Relaxed structures from a DFT study of Te on Se's site in InSe (R3m)

They can include metastable forms and reference structures, such as a clean host or a free molecule. Learned potentials proposed many of the starting structures, and made any amorphous part.

A periodic cell (In24Se23Te), relaxed in r2SCAN+rVV10:
48
Lattice="-8.0384 2.3205 -8.4174 -2.0096 -8.1217 -8.4174 -10.048 1.1602 8.4174" pbc="T T T"
In -10.045 -5.803 -14.087
Se -10.039 -3.479 -12.815
Te -10.05 -5.802 -9.902
Se -5.997 -5.795 -9.724
Se -12.076 -2.301 -9.725
Se -8.018 -2.294 -9.731
In -10.048 -1.169 -8.457
In -16.098 -4.636 -8.441
In -12.122 -4.607 -8.435
In -7.979 -4.599 -8.435
In -16.076 -4.638 -5.654
In -12.074 -4.633 -5.654
In -8.018 -4.626 -5.652
In -4.018 -4.638 -5.664
In -10.047 -1.175 -5.669
In -6.023 -1.166 -5.659
In -14.06 -1.16 -5.639
Se -14.071 -5.805 -4.372
Se -10.042 -5.805 -4.416
Se -6.015 -5.803 -4.376
Se -16.071 -2.321 -4.371
Se -12.046 -2.321 -4.366
Se -8.032 -2.31 -4.37
Se -4.013 -2.323 -4.38
Se -14.058 1.163 -4.369
Se -10.052 1.154 -4.407
Se -6.025 1.155 -4.386
Se -12.048 -4.651 -1.306
Se -8.03 -4.641 -1.303
Se -14.068 -1.156 -1.302
Se -10.07 -1.188 -1.312
Se -6.02 -1.189 -1.307
Se -2.02 -1.164 -1.306
Se -16.084 2.33 -1.313
Se -12.094 2.318 -1.299
In -14.046 -3.478 -0.031
In -10.043 -3.495 -0.029
In -6.03 -3.485 -0.008
In -8.045 -0.073 -0.02
In -16.071 0.018 -0.027
In -12.057 -0.003 -0.026
In -4.028 0.003 -0.037
In -4.029 0.007 2.748
In -10.034 -3.475 2.757
In -12.054 -0.001 2.762
In -8.043 -0.028 2.763
Se -10.053 -1.164 4.052
In -10.058 1.152 8.381

A periodic cell (In24Se23Te, charge -2), relaxed in r2SCAN+rVV10:
48
Lattice="-8.0384 2.3205 -8.4174 -2.0096 -8.1217 -8.4174 -10.048 1.1602 8.4174" pbc="T T T"
In -10.028 -5.774 -14.055
Se -9.973 -3.448 -12.827
Te -10.054 -6.147 -9.735
Se -6.04 -5.801 -9.652
Se -12.039 -2.439 -9.666
Se -8.058 -2.412 -9.642
In -16.09 -4.638 -8.455
In -12.035 -4.755 -8.362
In -4.024 -4.669 -8.417
In -10.072 -1.234 -8.405
In -6.063 -1.2 -8.419
In -8.045 2.294 -8.41
In -8.1 -4.756 -8.329
In -16.045 -4.593 -5.689
In -14.063 -1.013 -5.741
In -3.987 -4.653 -5.647
In -12.009 -4.634 -5.577
In -10.063 -1.176 -5.62
In -5.994 -1.149 -5.646
In -8.124 -4.644 -5.534
Se -16.062 -2.246 -4.49
Se -14.088 -5.812 -4.401
Se -6.014 -5.81 -4.396
Se -12.131 -2.274 -4.412
Se -3.971 -2.321 -4.412
Se -7.995 -2.247 -4.351
Se -14.084 1.216 -4.37
Se -10.064 1.187 -4.43
Se -5.975 1.189 -4.409
Se -10.083 -5.434 -3.981
Se -5.783 -1.254 -1.581
Se -10.262 -1.24 -1.518
Se -12.134 -4.712 -1.319
Se -8.026 -4.644 -1.297
Se -14.125 -1.189 -1.28
Se -1.969 -1.229 -1.253
Se -16.091 2.287 -1.273
Se -12.079 2.31 -1.259
In -10.102 -3.457 -0.13
In -6.012 -3.402 -0.084
In -12.056 -0.05 -0.061
In -4.048 -0.061 -0.067
In -8.021 -0.777 0.101
In -10.004 -3.349 2.649
In -11.989 -0.015 2.73
In -4.082 -0.003 2.725
In -7.991 0.417 2.736
Se -9.987 -1.111 4.014

A periodic cell (In24Se23Te), relaxed in r2SCAN+rVV10:
48
Lattice="-8.0384 2.3205 -8.4174 -2.0096 -8.1217 -8.4174 -10.048 1.1602 8.4174" pbc="T T T"
In -10.055 -5.806 -14.072
Se -10.036 -3.493 -12.792
Se -10.051 -5.807 -9.687
Se -6.022 -5.798 -9.723
Se -12.052 -2.315 -9.73
Se -8.04 -2.316 -9.732
In -12.079 -4.635 -8.454
In -8.024 -4.628 -8.452
In -16.074 -4.644 -8.44
In -10.047 -1.16 -8.447
In -16.093 -4.639 -5.654
In -12.112 -4.618 -5.67
In -7.979 -4.597 -5.668
In -3.997 -4.637 -5.652
In -14.063 -1.155 -5.664
In -10.045 -1.164 -5.657
In -6.011 -1.151 -5.654
Se -14.094 -5.801 -4.381
Se -5.998 -5.794 -4.382
Se -16.064 -2.319 -4.382
Se -12.065 -2.308 -4.385
Se -8.016 -2.288 -4.373
Se -4.004 -2.316 -4.376
Se -14.05 1.143 -4.375
Se -10.053 1.156 -4.382
Se -6.034 1.165 -4.375
Te -10.039 -5.806 -4.193
Se -12.066 -4.64 -1.294
Se -8.029 -4.639 -1.295
Se -14.072 -1.161 -1.303
Se -10.056 -1.167 -1.316
Se -6.022 -1.163 -1.316
Se -2.013 -1.158 -1.301
Se -16.079 2.31 -1.289
Se -12.068 2.315 -1.316
In -14.07 -3.473 -0.017
In -10.049 -3.482 -0.029
In -6.019 -3.478 -0.029
In -16.081 -0.012 -0.02
In -12.059 -0.002 -0.032
In -8.04 -0.03 -0.033
In -4.025 0.003 -0.028
In -10.046 -3.501 2.757
In -8.041 -0.072 2.751
In -12.052 0.003 2.757
In -4.022 0.006 2.76
Se -10.063 -1.192 4.036
In -10.053 1.156 8.395

A periodic cell (In24Se23Te, charge -2), relaxed in r2SCAN+rVV10:
48
Lattice="-8.0384 2.3205 -8.4174 -2.0096 -8.1217 -8.4174 -10.048 1.1602 8.4174" pbc="T T T"
In -10.032 -5.807 -14.123
Se -10.081 -3.5 -12.874
Se -10.048 -5.556 -10.008
Se -6.043 -5.812 -9.73
Se -12.099 -2.259 -9.729
Se -8.008 -2.279 -9.738
In -11.982 -4.604 -8.511
In -8.097 -4.64 -8.52
In -10.054 -1.15 -8.493
In -16.066 -4.595 -8.442
In -6.023 -1.181 -8.413
In -12.002 -4.752 -5.732
In -8.068 -4.745 -5.731
In -16.093 -4.622 -5.675
In -4.017 -4.638 -5.714
In -10.077 -1.209 -5.705
In -6.094 -1.2 -5.648
In -14.071 -1.111 -5.602
In -12.071 2.27 -5.633
Se -14.086 -5.792 -4.45
Se -6 -5.801 -4.44
Se -12.03 -2.435 -4.442
Se -8.092 -2.399 -4.43
Se -16.09 -2.336 -4.363
Se -4.084 -2.335 -4.42
Se -9.979 1.114 -4.447
Se -6.03 1.147 -4.418
Te -10.024 -6.156 -4.342
Se -13.728 1.012 -4.088
Se -12.035 -4.613 -1.303
Se -14.053 -1.15 -1.278
Se -9.994 -1.091 -1.277
Se -6.059 -1.121 -1.307
Se -2.026 -1.121 -1.295
Se -16.051 2.3 -1.265
Se -12.046 2.352 -1.267
Se -8.037 -4.576 -1.234
In -12.049 -6.937 -0.058
In -14.078 -3.489 -0.06
In -10.044 -3.367 0.024
In -6.038 -3.369 0.038
In -12.008 0.005 -0.023
In -4.074 -0.004 -0.009
In -7.99 0.334 0.074
In -8.009 -0.799 2.735
In -10.037 -3.389 2.803
In -12.073 -0.031 2.768
Se -10.354 -1.245 4.289

A periodic cell (In64Se63Te), relaxed in r2SCAN+rVV10:
128
Lattice="-16.0767 0 0 -8.0384 -13.9229 0 -8.0384 -4.641 16.8348" pbc="T T T"
In -24.113 -13.923 2.767
In -20.096 -13.923 2.768
In -16.075 -13.932 2.78
In -12.058 -13.923 2.767
In -22.104 -10.444 2.767
In -18.089 -10.445 2.773
In -14.063 -10.447 2.772
In -10.047 -10.443 2.767
In -20.101 -6.958 2.779
In -16.077 -6.958 2.772
In -12.049 -6.958 2.778
In -8.039 -6.962 2.769
In -18.085 -3.485 2.766
In -14.066 -3.483 2.766
In -10.047 -3.483 2.769
In -6.028 -3.482 2.769
Se -20.098 -11.606 4.043
Se -16.076 -11.606 4.039
Se -12.053 -11.606 4.042
Se -8.038 -11.604 4.037
Se -18.087 -8.122 4.039
Se -14.065 -8.122 4.036
Se -10.043 -8.126 4.045
Se -6.033 -8.126 4.043
Se -16.075 -4.639 4.042
Se -12.057 -4.637 4.044
Se -8.037 -4.643 4.04
Se -4.018 -4.637 4.045
Se -14.067 -1.163 4.037
Se -10.053 -1.165 4.044
Se -6.023 -1.165 4.045
Se -2.009 -1.163 4.035
Se -20.088 -13.928 7.11
Se -16.077 -13.928 7.108
Se -12.067 -13.931 7.109
Se -22.106 -10.435 7.111
Se -18.085 -10.442 7.117
Se -14.067 -10.444 7.113
Se -10.049 -10.434 7.112
Se -20.1 -6.961 7.108
Se -16.076 -6.963 7.113
Se -12.053 -6.962 7.109
Se -8.04 -6.963 7.124
Se -18.094 -3.488 7.11
Se -14.058 -3.49 7.113
Se -10.049 -3.482 7.125
Se -6.031 -3.483 7.127
Se -24.117 -13.926 7.157
In -22.085 -12.753 8.385
In -18.081 -12.765 8.382
In -14.072 -12.765 8.381
In -10.072 -12.753 8.383
In -20.095 -9.278 8.383
In -16.074 -9.282 8.387
In -12.06 -9.279 8.383
In -8.038 -9.284 8.393
In -18.089 -5.808 8.382
In -14.063 -5.81 8.384
In -10.05 -5.803 8.393
In -6.027 -5.806 8.392
In -16.076 -2.349 8.384
In -12.059 -2.319 8.393
In -8.04 -2.318 8.392
In -4.017 -2.322 8.393
In -24.113 -16.32 11.165
In -28.131 -16.243 11.181
In -20.092 -16.241 11.181
In -16.076 -16.24 11.179
In -18.069 -12.762 11.169
In -14.083 -12.761 11.168
In -26.187 -12.728 11.164
In -22.038 -12.721 11.165
In -24.111 -9.281 11.181
In -20.085 -9.268 11.169
In -16.073 -9.281 11.175
In -12.066 -9.269 11.169
In -22.103 -5.803 11.179
In -18.091 -5.819 11.168
In -14.059 -5.814 11.17
In -10.048 -5.802 11.181
Se -12.09 -13.92 12.45
Se -18.083 -10.442 12.441
Se -14.066 -10.443 12.445
Se -10.064 -10.417 12.447
Se -16.074 -6.963 12.445
Se -18.1 -3.514 12.449
Se -14.049 -3.508 12.45
Se -6.028 -3.482 12.447
Se -20.062 -13.92 12.451
Se -16.076 -13.923 12.454
Se -22.084 -10.412 12.453
Se -20.095 -6.962 12.454
Se -12.057 -6.962 12.453
Se -8.037 -6.96 12.451
Se -10.044 -3.482 12.451
Te -24.11 -13.924 12.634
Se -28.134 -16.246 15.541
Se -20.097 -16.245 15.542
Se -16.077 -16.246 15.542
Se -18.086 -12.762 15.545
Se -14.068 -12.763 15.547
Se -24.115 -9.286 15.541
Se -20.094 -9.286 15.544
Se -16.077 -9.284 15.542
Se -12.06 -9.287 15.545
Se -22.106 -5.803 15.542
Se -18.085 -5.806 15.548
Se -14.071 -5.805 15.547
Se -10.048 -5.803 15.544
Se -24.116 -16.259 15.565
Se -26.136 -12.76 15.565
Se -22.095 -12.76 15.566
In -26.131 -15.089 16.822
In -22.102 -15.089 16.822
In -18.086 -15.085 16.813
In -14.068 -15.086 16.813
In -24.116 -11.6 16.821
In -20.084 -11.598 16.828
In -16.078 -11.602 16.816
In -12.069 -11.598 16.829
In -22.105 -8.124 16.812
In -18.085 -8.127 16.816
In -14.068 -8.125 16.816
In -10.049 -8.125 16.813
In -16.078 -4.657 16.83
In -20.097 -4.643 16.814
In -12.059 -4.643 16.813
In -8.038 -4.643 16.814

A periodic cell (In24Se23Te), relaxed in HSE06:
48
Lattice="-8.0384 2.3205 -8.4174 -2.0096 -8.1217 -8.4174 -10.048 1.1602 8.4174" pbc="T T T"
In -10.054 -5.805 -14.074
Se -10.034 -3.492 -12.816
Se -10.052 -5.809 -9.664
Se -6.023 -5.799 -9.699
Se -12.053 -2.316 -9.707
Se -8.041 -2.316 -9.708
In -12.08 -4.636 -8.451
In -16.076 -4.645 -8.437
In -8.026 -4.629 -8.449
In -10.049 -1.161 -8.444
In -6.035 -1.173 -8.435
In -16.092 -4.638 -5.657
In -12.11 -4.617 -5.673
In -7.978 -4.597 -5.671
In -3.996 -4.635 -5.654
In -14.062 -1.153 -5.667
In -10.044 -1.163 -5.66
In -6.01 -1.15 -5.656
Se -14.092 -5.801 -4.405
Se -5.996 -5.794 -4.406
Se -16.062 -2.319 -4.406
Se -12.063 -2.307 -4.409
Se -8.014 -2.287 -4.397
Se -4.002 -2.315 -4.4
Se -14.048 1.144 -4.399
Se -10.051 1.156 -4.406
Se -6.032 1.165 -4.399
Te -10.037 -5.805 -4.217
Se -12.068 -4.641 -1.271
Se -8.031 -4.64 -1.271
Se -14.073 -1.162 -1.279
Se -10.057 -1.168 -1.292
Se -6.024 -1.165 -1.293
Se -2.015 -1.159 -1.277
Se -16.081 2.309 -1.265
Se -12.07 2.314 -1.292
In -14.071 -3.474 -0.015
In -10.051 -3.483 -0.026
In -6.02 -3.479 -0.026
In -12.061 -0.003 -0.029
In -8.041 -0.03 -0.031
In -4.027 0.002 -0.025
In -8.04 -0.071 2.748
In -10.045 -3.5 2.755
In -12.051 0.003 2.754
In -4.02 0.006 2.757
Se -10.06 -1.191 4.012
In -10.054 1.155 8.398

A periodic cell (In24Se23Te, charge -2), relaxed in HSE06:
48
Lattice="-8.0384 2.3205 -8.4174 -2.0096 -8.1217 -8.4174 -10.048 1.1602 8.4174" pbc="T T T"
In -10.036 -5.805 -14.12
Se -10.077 -3.499 -12.888
Se -10.047 -5.537 -9.993
Se -6.04 -5.815 -9.715
Se -12.101 -2.256 -9.707
Se -8.011 -2.274 -9.725
In -11.99 -4.603 -8.512
In -8.092 -4.634 -8.52
In -10.056 -1.149 -8.488
In -16.07 -4.595 -8.44
In -6.03 -1.162 -8.419
In -11.983 -4.755 -5.727
In -8.083 -4.753 -5.725
In -16.087 -4.624 -5.669
In -4.016 -4.639 -5.711
In -10.077 -1.213 -5.699
In -6.09 -1.195 -5.649
In -14.064 -1.114 -5.599
In -12.061 2.27 -5.63
Se -14.072 -5.795 -4.471
Se -6.005 -5.798 -4.459
Se -12.026 -2.44 -4.452
Se -9.976 1.11 -4.456
Se -8.084 -2.401 -4.45
Se -16.09 -2.331 -4.383
Se -4.086 -2.338 -4.431
Se -6.031 1.151 -4.432
Te -10.026 -6.17 -4.331
Se -13.721 1.013 -4.108
Se -12.03 -4.62 -1.286
Se -14.062 -1.146 -1.256
Se -10.005 -1.101 -1.275
Se -6.057 -1.123 -1.29
Se -2.026 -1.12 -1.271
Se -16.049 2.313 -1.273
Se -12.055 2.35 -1.253
Se -8.04 -4.582 -1.225
In -12.045 -6.942 -0.056
In -14.075 -3.492 -0.061
In -10.038 -3.369 0.021
In -6.049 -3.371 0.04
In -12.007 0.004 -0.025
In -4.077 -0.004 -0.005
In -8.005 0.336 0.059
In -8.006 -0.803 2.724
In -10.039 -3.386 2.8
In -12.078 -0.034 2.764
Se -10.355 -1.24 4.265

A periodic cell (In24Se23Te), relaxed in DD-RSH-CAM:
48
Lattice="-8.0384 2.3205 -8.4174 -2.0096 -8.1217 -8.4174 -10.048 1.1602 8.4174" pbc="T T T"
In -10.053 -5.805 -14.065
Se -10.034 -3.492 -12.805
Se -10.052 -5.808 -9.675
Se -6.023 -5.798 -9.709
Se -12.054 -2.316 -9.717
Se -8.041 -2.316 -9.719
In -12.08 -4.636 -8.461
In -8.026 -4.629 -8.458
In -10.049 -1.161 -8.453
In -16.076 -4.645 -8.446
In -12.11 -4.617 -5.663
In -7.978 -4.597 -5.661
In -14.062 -1.153 -5.657
In -10.044 -1.163 -5.65
In -16.091 -4.638 -5.647
In -3.995 -4.635 -5.645
In -6.01 -1.15 -5.647
Se -14.092 -5.801 -4.394
Se -5.996 -5.794 -4.395
Se -16.062 -2.319 -4.396
Se -12.063 -2.307 -4.398
Se -8.014 -2.287 -4.386
Se -4.002 -2.315 -4.389
Se -14.048 1.144 -4.388
Se -10.051 1.156 -4.396
Se -6.032 1.165 -4.388
Te -10.037 -5.805 -4.206
Se -12.068 -4.641 -1.282
Se -8.031 -4.64 -1.282
Se -14.074 -1.162 -1.29
Se -10.057 -1.168 -1.303
Se -6.024 -1.164 -1.304
Se -2.015 -1.158 -1.288
Se -16.081 2.309 -1.276
Se -12.07 2.314 -1.303
In -14.071 -3.474 -0.024
In -10.051 -3.482 -0.036
In -6.02 -3.479 -0.036
In -16.083 -0.013 -0.027
In -12.061 -0.003 -0.039
In -8.041 -0.03 -0.04
In -4.027 0.002 -0.035
In -10.045 -3.5 2.764
In -8.04 -0.071 2.758
In -12.05 0.003 2.764
In -4.02 0.006 2.767
Se -10.06 -1.192 4.023
In -10.055 1.155 8.388

A periodic cell (In24Se23Te, charge -2), relaxed in DD-RSH-CAM with forces of up to 0.11 eV/Å left:
48
Lattice="-8.0384 2.3205 -8.4174 -2.0096 -8.1217 -8.4174 -10.048 1.1602 8.4174" pbc="T T T"
In -10.036 -5.804 -14.111
Se -10.075 -3.498 -12.879
Se -10.047 -5.546 -10.001
Se -6.04 -5.814 -9.727
Se -12.101 -2.257 -9.719
Se -8.011 -2.275 -9.733
In -11.991 -4.604 -8.521
In -8.091 -4.637 -8.528
In -10.056 -1.149 -8.497
In -16.071 -4.595 -8.448
In -11.983 -4.755 -5.719
In -8.082 -4.752 -5.716
In -16.087 -4.625 -5.66
In -4.015 -4.639 -5.702
In -10.078 -1.214 -5.69
In -6.09 -1.195 -5.639
In -14.068 -1.116 -5.591
In -12.062 2.271 -5.621
Se -14.072 -5.796 -4.461
Se -6.005 -5.798 -4.448
Se -12.028 -2.441 -4.442
Se -8.084 -2.402 -4.439
Se -16.091 -2.335 -4.37
Se -4.084 -2.337 -4.422
Se -9.977 1.11 -4.447
Se -6.032 1.15 -4.422
Te -10.025 -6.172 -4.312
Se -13.729 1.016 -4.102
Se -12.031 -4.62 -1.298
Se -14.061 -1.146 -1.266
Se -10.001 -1.098 -1.282
Se -6.059 -1.121 -1.297
Se -2.027 -1.119 -1.282
Se -16.049 2.312 -1.281
Se -12.056 2.351 -1.263
Se -8.04 -4.581 -1.234
In -12.045 -6.941 -0.065
In -14.075 -3.493 -0.07
In -10.039 -3.37 0.013
In -6.048 -3.371 0.032
In -16.077 -0.003 -0.009
In -12.007 0.005 -0.035
In -4.077 -0.003 -0.014
In -8.005 0.334 0.051
In -8.005 -0.796 2.73
In -10.034 -3.386 2.807
In -12.077 -0.032 2.772
Se -10.347 -1.236 4.271
